Calculated properties

CdHg2SeTe2 (space group P3m1, no. 156), Br dopant on a Se site (BrSe), 1 in 4 by r2SCAN meta-GGA → lattice constant a 4.608 Å, lattice constant c 11.17 Å, mean distance from the doped site to its 4 nearest neighbours 3.064 Å, change in volume per atom 2.862 %
SiSe2 (space group I-42d, no. 122) by DFT (PBE) → lattice constant a 5.980 Å, lattice constant c 9.210 Å, density 3.752 g/cm³, mean distance to the nearest neighbour 2.312 Å, shortest distance between two atoms 2.312 Å [expt.: SiSe2 (Ibam): density 3.65 g/cm³]
Zn2HfSnO6 (space group R3, no. 146), Ag dopant on a Zn site (AgZn) (site 1 of 2), 1 in 8 by DFT (PBE) → lattice constant a 5.365 Å, lattice constant c 14.42 Å, mean distance from the doped site to its 3 nearest neighbours 2.233 Å, change in volume per atom 1.014 %
cubic CoSe2 (space group Pa-3, no. 205) by DFT (PBE) → lattice constant a 5.847 Å [expt.: a = 5.859 Å]
GaAlN2 (space group P3m1, no. 156) by DFT (PBE) → lattice constant a 3.171 Å, lattice constant c 5.142 Å
LaIr2 (space group Fd-3m), Cu substituting for Ir, 6.25% Cu by DFT (PBE) → lattice constant a 7.728 Å, mean distance from the doped site to its 6 nearest neighbours 2.714 Å, change in volume per atom -0.422 %
BiSbSeTe2 (space group R3m, no. 160), I dopant on a Te site (ITe) (next to 3 Bi), under +1.5% of biaxial strain in the (0001) plane, 7.14% I by PBE+D3(BJ) → lattice constant a 4.306 Å, lattice constant c 29.06 Å, mean distance from the doped site to its 3 nearest neighbours 3.220 Å, change in volume per atom 0.103 %
NiFe (space group R-3m, no. 166) by DFT (PBEsol) → lattice constant a 2.474 Å, lattice constant c 24.50 Å, density 8.789 g/cm³, mean distance to the nearest neighbour 2.456 Å, shortest distance between two atoms 2.456 Å [expt.: NiFe (tetrataenite, P4/mmm): density 8.28 g/cm³]
Ba3SnTi2O9 (space group Cmm2, no. 35) by DFT (PBEsol) → lattice constant a 5.662 Å, lattice constant b 16.99 Å, lattice constant c 4.099 Å
Sb6STe8 (space group P-1) by PBE+D3(BJ) → lattice constant a 4.224 Å, lattice constant b 10.18 Å, lattice constant c 11.17 Å
Zr8C3N5 (space group Cm), B substituting for C (site 2 of 3), 1 in 9 by DFT (PBEsol) → lattice constant a 10.80 Å, lattice constant b 3.258 Å, lattice constant c 11.27 Å, mean distance from the doped site to its 6 nearest neighbours 2.330 Å, change in volume per atom 0.459 %
GeSiO4 (space group Cmmm, no. 65), Al dopant on a Si site (AlSi), 1 in 8 by r2SCAN meta-GGA → lattice constant a 6.074 Å, lattice constant b 6.114 Å, lattice constant c 2.781 Å, mean distance from the doped site to its 6 nearest neighbours 1.877 Å, change in volume per atom 0.941 %
Ga2CO (space group P3m1), N substituting for C, 1 in 9 by DFT (PBEsol) → lattice constant a 3.305 Å, lattice constant c 5.201 Å, mean distance from the doped site to its 4 nearest neighbours 1.968 Å, change in volume per atom -0.253 %
InGaSeTe (space group P-6m2, no. 187), As dopant on a Te site (AsTe), 1 in 8 by PBE+D3(BJ) → lattice constant a 4.056 Å, lattice constant c 16.51 Å, mean distance from the doped site to its 3 nearest neighbours 2.450 Å, change in volume per atom -1.794 %
Zr2Ir (space group I4/mcm, no. 140), Hf dopant on a Zr site (HfZr), 1 in 16 by DFT (PBEsol) → lattice constant a 6.458 Å, lattice constant c 5.644 Å, mean distance from the doped site to its 15 nearest neighbours 3.226 Å, change in volume per atom -0.114 %
MgCd2ZnO4 (space group Pm, no. 6) by r2SCAN meta-GGA → lattice constant a 5.480 Å, lattice constant b 3.396 Å, lattice constant c 6.007 Å
rock-salt HfN by DFT (PBEsol) → lattice constant a 4.507 Å [expt.: a = 4.51 Å (NaCl type, powder, 302 K, X-ray diffraction)]
CdHgZnS3 (space group P3m1) by DFT (PBE) → lattice constant a 4.082 Å, lattice constant c 20.18 Å
InGaAsSb (space group R3m, no. 160) by DFT (PBE) → lattice constant a 4.386 Å, lattice constant c 21.68 Å, density 5.259 g/cm³, mean distance to the nearest neighbour 2.655 Å, shortest distance between two atoms 2.630 Å
SrMg2CO, (11-20) slab, about 8 Å thick (on the ordered crystal's own axes) by DFT (PBEsol) → lattice constant a 6.405 Å, lattice constant b 6.470 Å, mean distance to the nearest neighbour 2.148 Å, height between the outermost atoms 6.304 Å
orthorhombic MgGeN2, C dopant on a N site (CN) (site 2 of 2), 6.25% C by DFT-LDA → lattice constant a 5.453 Å, lattice constant b 6.590 Å, lattice constant c 5.177 Å, mean distance from the doped site to its 4 nearest neighbours 2.023 Å, change in volume per atom 1.077 %
orthorhombic PdS2 by r²SCAN+rVV10 → lattice constant a 5.478 Å, lattice constant b 5.560 Å, lattice constant c 7.511 Å, density 4.952 g/cm³, mean distance to the nearest neighbour 2.164 Å, mean spacing of the layers 3.755 Å [expt.: a = 5.46, b = 5.541, c = 7.531 Å (powder, on the paper's own axes), density 4.91 g/cm³]
Sc2O3 (space group P-3m1), N substituting for O (4-fold site), 1 in 18 by DFT (PBEsol) → lattice constant a 3.366 Å, lattice constant c 5.583 Å, mean distance from the doped site to its 4 nearest neighbours 2.141 Å, change in volume per atom 0.821 %
gamma-P3N5, Si dopant on a P site (SiP) (5-fold site), 1 in 12 by DFT (PBE) → lattice constant a 2.646 Å, lattice constant b 13.07 Å, lattice constant c 4.549 Å, mean distance from the doped site to its 5 nearest neighbours 1.801 Å, change in volume per atom 1.974 %